Simulation summary

In the lab, NaMnO2 (C2/m) shows a volume of 10.70 Å³/atom (diffraction). When NaMnO2 (sodium manganese(III) oxide) in P2/c, #13 is calculated with SevenNet-0 (machine-learned potential), the volume is 11.4 Å³/atom.
Experimentally, unstrained InNbO4 (P2/c) has a volume of 11.96 Å³/atom (diffraction). When InNbO4 (indium orthoniobate) in P2/c, #13 (+1% equibiaxial strain in (001)) is calculated with DFT-HSE06, the volume is 12.2 Å³/atom.
We ran EAM (force field) on CoAg2Ni6Cu6 in Fmm2, #42 (at a pressure of 4 GPa) and found that its volume is 12.0 Å³/atom.
When Si2CN4 in Aea2 (-0.5% uniaxial strain along [010]) is calculated with GFN1-xTB (tight binding), the volume is 14.3 Å³/atom.
When MgLa2HfO6 in R-3, #148 is calculated with DFT-r2SCAN, the volume is 13.0 Å³/atom.
In the lab, C10H9BrClNO2 (P21) shows a volume of 10.69 Å³/atom (110 K, diffraction). When C10H9BrClNO2 in P21, #4 is calculated with rVV10, the volume is 10.5 Å³/atom.
We ran DFT-r2SCAN on Nb2Mn3Co in R-3m, #166 and found that its volume is 12.8 Å³/atom.
We ran DFT (LDA) on LuZrN2 in P4/mmm, #123 and found that its volume is 11.9 Å³/atom.
When AgYF4 in P4/mmm, #123 is calculated with PET-MAD-S 1.6+D3(BJ) (machine-learned potential), the volume is 14.0 Å³/atom.
When NaScAs2O7 in C2, #5 (+1% equibiaxial strain in (001)) is calculated with DFT-HSE06, the volume is 13.3 Å³/atom.
We ran SG4 on Y3Pd2Cd in P4/mmm, #123 and found that its volume is 22.2 Å³/atom.
We ran DFT-r2SCAN on LaPtPd2Ga2 in Cmmm, #65 (-1.2% equibiaxial strain in (010)) and found that its volume is 18.0 Å³/atom.
When NbAu2Co in P4/mmm, #123 is calculated with DFT-HSE06 (remark: doubtful: the cell isn't fully relaxed), the volume is 16.7 Å³/atom.
When VSn2S4Se2 in C2/m, #12 is calculated with rVV10, the volume is 23.2 Å³/atom.
We ran EAM (force field) on CoPt2Ni9 in P-3m1 (+1% biaxial strain in the (0001) plane) and found that its volume is 11.4 Å³/atom.
When Hf2VNi3 in R-3m, #166 is calculated with DFT-PBEsol, the volume is 14.0 Å³/atom.